Computed values

Within HSE, ZrRuAl (Cmcm) (remark: doubtful: it includes the strain energy of another functional's geometry) is found to have an E_f of -0.77 eV atom⁻¹. Within r²SCAN, Sc5Ir4In (P4/mmm) is found to have an E_f of -1.03 eV atom⁻¹. Within LDA, Fe4Al3 (I4/mmm) (remark: doubtful: it includes the strain energy of another functional's geometry) is found to have an E_f of -0.20 eV atom⁻¹. ScYS3 (Cmcm, No. 63) was studied in LDA, where its E_f equals -2.22 eV atom⁻¹. Within HSE, Co4Rh (I4/mmm, No. 139) (remark: doubtful: it includes the strain energy of another functional's geometry) is found to have an E_f of -0.11 eV atom⁻¹. Zr6C4NO (C2/m, No. 12) was studied in HSE, where its E_f equals -1.51 eV atom⁻¹. Pd2PtLa2 (Immm, No. 71) was studied in r²SCAN, where its E_f equals -0.96 eV atom⁻¹. Within GGA-PBEsol, HfKCl3 (P6_3/mmc, No. 194) is found to have an E_f of -1.57 eV atom⁻¹. Within r2SCAN+SOC, YMg4Ca5 (P4/mmm, No. 123) (remark: doubtful: it includes the strain energy of another functional's geometry) is found to have an E_f of -0.02 eV atom⁻¹. Within PET-OMat-S (machine-learned potential), LaMg8Sb6 (R-3, No. 148) is found to have an E_f of -0.47 eV atom⁻¹. Cs2AgGaCl6 (Fm-3m) was studied in r2SCAN+SOC (remark: doubtful: it includes the strain energy of another functional's geometry), where its E_f equals -1.63 eV atom⁻¹. NbTaLa2O8 (Cm, No. 8) was studied in r²SCAN, where its E_f equals -3.51 eV atom⁻¹. Cr21VNb2 (C2/m, No. 12) was studied in MACE-MPA-0 (machine-learned potential), where its E_f equals 0.05 eV atom⁻¹. B4AsP3 (P-43m, No. 215) was studied in RPA@r2SCAN, where its E_f equals -0.41 eV atom⁻¹. In experiments on NiSi (Pnma), the formation enthalpy is -86.3 kJ/mol. B20 NiSi was studied in BLYP (remark: doubtful: it includes the strain energy of another functional's geometry), where its E_f equals -0.08 eV atom⁻¹. Within optB88-vdW, Au6RuHf2 (C2/m, No. 12) (remark: doubtful: it includes the strain energy of another functional's geometry) is found to have an E_f of -0.37 eV atom⁻¹. InAg2Se2S (Cc, No. 9) was studied in PET-OMat-S (machine-learned potential), where its E_f equals -0.26 eV atom⁻¹. Within r²SCAN, Ga4PtY (Cmcm, No. 63) is found to have an E_f of -0.71 eV atom⁻¹. MnTiSe4 (C2/m, No. 12) was studied in r2SCAN+rVV10, where its E_f equals -0.97 eV atom⁻¹. Within GGA-PBEsol, Ni3Pd4Co7 (P3m1, No. 156) is found to have an E_f of 0.08 eV atom⁻¹. ScHfSn (P4/nmm) was studied in PET-OMat-S (machine-learned potential), where its E_f equals -0.49 eV atom⁻¹. BiInAu4 (Cmcm, No. 63) was studied in GGA-PBEsol (remark: doubtful: it relaxed to a cell whose proportions differ from the given one's by over 8%), where its E_f equals -0.05 eV atom⁻¹. Mo2YLaN6 (Pm, No. 6) was studied in GGA-PBEsol, where its E_f equals -1.00 eV atom⁻¹. Within MS-PBEl, V2HfBaO8 (P-3m1, No. 164) is found to have an E_f of -2.86 eV atom⁻¹. Within r²SCAN, CrV4Ti (C2/m, No. 12) is found to have an E_f of 0.08 eV atom⁻¹. Within r2SCAN+SOC, ZrAuGa (P63mc) (remark: doubtful: it includes the strain energy of another functional's geometry) is found to have an E_f of -0.73 eV atom⁻¹. Within PET-OMat-S (machine-learned potential), Rh4CoFe3As8 (Cm, No. 8) is found to have an E_f of -0.31 eV atom⁻¹. Within r2SCAN+SOC, Au4Pt (I4/m, No. 87) (remark: doubtful: it includes the strain energy of another functional's geometry) is found to have an E_f of 0.02 eV atom⁻¹. Within PBEsol+D3(BJ), Ba3InSb2O9 (P-3m1) (remark: doubtful: it includes the strain energy of another functional's geometry) is found to have an E_f of -2.34 eV atom⁻¹. Within r2SCAN+rVV10, RaAs2O6 (P-31m, No. 162) is found to have an E_f of -1.94 eV atom⁻¹. Within PET-MAD-S 1.6 (machine-learned potential), In4AgRh5 (P4/mmm, No. 123) is found to have an E_f of -0.37 eV atom⁻¹. ZnAuSr (Pnma, No. 62) was studied in HSE, where its E_f equals -0.55 eV atom⁻¹.